DFT results

When InGaAlSb3 (space group P3m1, No. 156) is calculated with PBE (remark: doubtful), the C44 is 21.89 GPa, the Voigt-Reuss-Hill Poisson ratio ν_VRH is 0.272, the Vickers hardness H_V from an empirical formula is 3.433 GPa, the longitudinal sound speed in the polycrystalline material is 3.843 km/s, the transverse acoustic velocity v_T in polycrystalline form is 2.151 km/s and the θ_D^el is 223.4 K.

When Li5HfP3 (space group C2/c, No. 15) is calculated with PBE (remark: doubtful), the direction-averaged hole mass m_h (harmonic mean) is 0.860 mₑ.

When YNiAl (space group P-62m, No. 189) is calculated with LAK (remark: doubtful: it includes the strain energy of another functional's geometry), the ΔE_f is -0.52 eV per atom.

We ran r2SCAN+D3(BJ) on cinnabar-type mercury oxide and found that its ρ_calc is 11.09 g/cm3, its average nearest-neighbor distance is 2.063 Å, its unit-cell parameter a is 3.585 Å, its unit-cell edge length c is 8.744 Å and its shortest interatomic distance involving Hg is 2.063 Å. When it is measured, the density is 11.14 g/cm³ (trigonal) and a = 3.577, c = 8.681 Å (diffraction).

We ran PBE on Ta3VO10 (space group Pm) (-3% uniaxial strain along [010], other dimensions held) (remark: doubtful: the cells may differ in a second way, such as a distortion that only some of them made, so their differences needn't come from the stated change) and found that its calculated band gap is 1.56 eV.

We ran PBE on low-temperature argyrodite Ag8SnSe6 (+1.5% (001) biaxial strain) and found that its mean atomic volume is 24.3 A^3/atom. As measured, unstrained Ag8SnSe6 (Pmn21) has a volume of 22.80 Å³/atom (diffraction).

We ran PBEsol on Ba2SrTi3O9 (space group Cmm2, No. 35) (-3.6% (010) biaxial strain) and found that its maximum first-shell bond length around oxygen is 1.975 Å and its ε_zz (z normal to the (010) plane) is 2.258 %.

We ran PET-OMAD-S (machine-learned potential) on B5N2P3 (space group Imm2, No. 44) and found that its Hill shear modulus is 184.6 GPa and its Hill Young's modulus E_H is 429.0 GPa.

When ordered Hf0.25Zr0.75O2 (space group I-42m, No. 121) ((110) in-plane biaxial strain of +1.5%, no out-of-plane cell relaxation) is calculated with PET-OMat-S (machine-learned potential), the E(ε) − E(0) is 5.339 meV per atom and the half-trace of the in-plane stress tensor (compression negative) is 4.601 GPa.

When ordered In0.5Al0.5As0.5Sb0.5 (space group R3m, No. 160) (constrained to the GaAlAsSb lattice) is calculated with PBEsol, the average nearest-neighbor distance is 2.516 Å and the In-site bond length averaged over the 4 nearest neighbours is 2.634 Å.

When Ge2Sb2S5 (space group Cm, No. 8) ([001] axis strained uniaxially by +1.6%) is calculated with r2SCAN (remark: doubtful: the cells may differ in a second way, such as a distortion that only some of them made, so their differences needn't come from the stated change), the unit-cell parameter a is 12.54 Å, the ρ_calc is 4.195 g/cm3, the average nearest-neighbor distance is 2.465 Å, the shortest bond length from Ge to its first coordination sphere is 2.366 Å, the maximum first-shell bond length around germanium is 3.261 Å and the mean lateral strain ε_lat is -0.505 %.

We ran PBE on Si3GeN4SeO (space group P1, No. 1) ((100) in-plane biaxial strain of +1.5%, no out-of-plane cell relaxation) (remark: doubtful) and found that its direction-averaged hole mass m_h (harmonic mean) is 3.410 mₑ.

We ran r2SCAN on RhCo (space group R-3m, No. 166) (remark: not the ground state) and found that its near-Fermi-level density of states (DOS, window half-width ≈ 0.4 eV) is 1.004 states/eV per atom, its degree of spin polarisation around E_F is -49.87 % and its maximum spin magnetic moment on a single atom is 2.083 μB.

When Sn2STe (space group P4/mmm) (at 1 GPa) is calculated with PBE, the lowest Γ-point phonon frequency excluding acoustic modes (imaginary reported as negative) is -112.9 cm^-1.

We ran LDA on tungsten mononitride (space group P63mc, No. 186) (remark: doubtful: it includes the strain energy of another functional's geometry) and found that its ΔE_f is -0.66 eV per atom. When WN (δ, WC-type, P-6m2) is measured, the formation enthalpy is -24.5 kJ/mol (298 K).

When NaSb (space group P4/mmm, No. 123) (constrained to the NaBi lattice) is calculated with PBE, the lowest Γ-point phonon frequency excluding acoustic modes (imaginary reported as negative) is 87.60 cm^-1.

When L12 Fe3Pt ([001] axis strained uniaxially by +1%) is calculated with TPSS, the near-Fermi-level density of states (DOS, window half-width ≈ 0.2 eV) is 1.053 states/eV per atom, the degree of spin polarisation around E_F is -51.99 % and the maximum spin magnetic moment on a single atom is 2.647 μB. In experiments on unstrained Fe3Pt (Pm-3m), the ordered moment is 2.7 μB (for Fe).

We ran PBE on Ba3Al3SiGe2 (space group R32, No. 155) ((0001) in-plane biaxial strain of +4.5%, no out-of-plane cell relaxation) and found that its near-Fermi-level density of states (DOS, window half-width ≈ 0.2 eV) is 0.600 states/eV per atom and its half-trace of the in-plane stress tensor (compression negative) is 4.441 GPa.

We ran r2SCAN on LiMoP2O8 (space group P21/c, No. 14) and found that its total magnetic moment per atom is 0.08 Bohr magnetons per atom.

When Ge2SnTiO6 (space group P4/mmm, No. 123) is calculated with PBEsol, the ΔE_f is -1.56 eV per atom.

When InLuO3 (space group R32, No. 155) (constrained to the GaLuO3 lattice) is calculated with r2SCAN, the electron band mass is 0.33 mₑ.

We ran PET-MAD-S 1.6 (machine-learned potential) on TaWMo2N4 (space group Pmm2, No. 25) and found that its bulk elastic modulus is 280 GPa.

When ScGaP2 (space group R-3m, No. 166) is calculated with PW91, the mean atomic volume is 18.4 A^3/atom.

When MgSnO3 (space group R32) (+2.4% uniaxial strain along [11-20]) is calculated with PBEsol, the mean atomic volume is 11.4 A^3/atom.

We ran PBE on K3Au3Sb2 (space group R-3m, No. 166) (+1.5% [0001] uniaxial strain, lateral dimensions fixed) and found that its calculated E_g^dir is 1.150 eV.

When Co2Cu (space group I4/mcm, No. 140) is calculated with LDA, the total magnetic moment per atom is 1.08 Bohr magnetons per atom.

When Ca4SnPbO8 (space group P2/m) (-1% biaxial strain in the (100) plane) is calculated with PBE (remark: doubtful), the direction-averaged hole mass m_h (harmonic mean) is 2.377 mₑ.

We ran GFN1-xTB (tight binding) on SnSi7C8 (space group P3m1) (+1.5% uniaxial strain along [11-20]) and found that its E(ε) − E(0) is 2.748 meV per atom and its applied uniaxial stress (σ > 0 for tension) is 5.080 GPa.

We ran PBEsol on rhombohedral barium titanium oxide ([0001] axis strained uniaxially by -3%) and found that its mean atomic volume is 12.5 A^3/atom. As measured, unstrained BaTiO3 (R3m) has a volume of 12.84 Å³/atom (diffraction).

We ran AM05 on Fe3Ir6GeSi2 (space group P-3m1) and found that its near-Fermi-level density of states (DOS, window half-width ≈ 0.4 eV) is 0.928 states/eV per atom, its degree of spin polarisation around E_F is -47.36 % and its maximum spin magnetic moment on a single atom is 2.850 μB.

We ran WC on CoRu (space group Pm-3m, No. 221) and found that its near-Fermi-level density of states (DOS, window half-width ≈ 0.2 eV) is 1.738 states/eV per atom, its average electron speed at the Fermi level is 3.141 10⁵ m/s, its degree of spin polarisation around E_F is -48.66 % and its maximum spin magnetic moment on a single atom is 1.394 μB.

We ran PBE on FeRhAsBi (space group P3m1, No. 156) (remark: not the ground state) and found that its ρ_calc is 9.962 g/cm3, its average nearest-neighbor distance is 2.553 Å, its unit-cell parameter a is 3.942 Å, its unit-cell edge length c is 5.483 Å and its Fe-site bond length averaged over the 7 nearest neighbours is 2.609 Å.